DFT results

Experimentally, BaFeO3 (Pm-3m) has a = 3.97 Å (cubic perovskite, powder). Calculations on cubic BaFeO3 (Pm-3m) with r2SCAN yield a lattice parameter a of 3.938 Å.